Computed values

- Al2AsSb (No. 160), +2.4% biaxial strain in the (10-10) plane, other dimensions held: revPBE+D3(BJ) E_strained − E_unstrained 13.73 meV atom⁻¹, mean in-plane normal stress in the tension-positive convention 3.449 GPa
- BaSrRu2O6 (Imm2), +2.4% biaxial strain in the (001) plane, other dimensions held: DFT-PBE calculated energy gap 0.00 eV
- Al3As2Sb (I-4m2): DFT-PBE reciprocal of the direction-averaged inverse hole effective mass 0.201 m0, Hill shear modulus 36.19 GPa, modulus of elasticity (Hill average) 90.27 GPa, C11 114.6 GPa, C12 22.00 GPa
- NaTaOH3 (No. 2): DFT (r2SCAN) (remark: doubtful: it includes the strain energy of another functional's geometry) ΔHf -0.76 eV per atom
- NaVO2 (C2/m), -0.5% biaxial strain in the (001) plane: DFT-PBEsol density of states N(E) averaged over approximately EF ± 0.4 eV 0.540 states/eV per atom, max. atomic spin moment ms 1.460 μ_B, E_strained − E_unstrained 0.519 meV atom⁻¹, mean in-plane normal stress in the tension-positive convention -1.338 GPa; vs experimental value: unstrained NaVO2 (C2/m): ordered moment = 0.98 μB (powder, for V)
- Be3Ga (P-6m2): DFT-PBEsol softest optical mode frequency at q = 0 (negative if unstable) 69.80 cm⁻¹
- GaBO2S (No. 46), +2.4% shear strain between [010] and [001]: DFT-PBEsol electron band mass 0.36 m0
- ZrSi3C2Ge2 (No. 160): DFT-PBEsol ΔHf 0.09 eV per atom
- BaSrZrPbO6 (No. 47): RPBE (remark: doubtful: it includes the strain energy of another functional's geometry) ΔHf -2.28 eV per atom
- CdZnAl4O8 (No. 216): DFT-PBE ΔHf -2.52 eV per atom
- Mg3H4Se5 (P-3m1): PBE+D3(BJ) lattice parameter a 4.063 Å, lattice parameter c 15.08 Å, mass per unit volume 3.633 g/cc, average distance from each atom to its closest neighbor 1.891 Å, shortest Mg–neighbor distance in the first coordination shell 2.664 Å, longest Mg–neighbour distance in the first coordination sphere 2.819 Å
- Ta2NbC3 (No. 190): PET-OMat-S (machine-learned potential) K0 252 GPa
- ScGaAl2N4 (No. 6): DFT-PBEsol shortest Sc–neighbor distance in the first coordination shell 2.022 Å, longest Sc–neighbour distance in the first coordination sphere 2.125 Å
- LiPbN (No. 131), at 3 GPa: DFT-PBE relative change in volume ΔV/V0 -4.610 %
- CSi5 (I-4m2), +2.25% shear strain between [100] and [001]: MEAM (force field) E_strained − E_unstrained 2.172 meV atom⁻¹, tangential stress 1.845 GPa
- titanium(III) nitride: CHGNet 0.3.0 (machine-learned potential) volume per atom 9.6 Å3/atom; vs experimental value: volume = 9.51 Å³/atom (diffraction)